Computed values

[r²SCAN] MoNb2Ru9 (P4/mmm), -4.5% (110) biaxial strain: volume = 13.6 Å³ per atom
[GLLB-SC] vacancy-ordered double perovskite Cs2SnCl6 (Fm-3m), -1.2% biaxial strain in the (001) plane: calculated smallest direct gap = 4.985 eV; vs measured: unstrained Cs2SnCl6 (Fm-3m): optical gap = 4.66 eV (diffuse reflectance)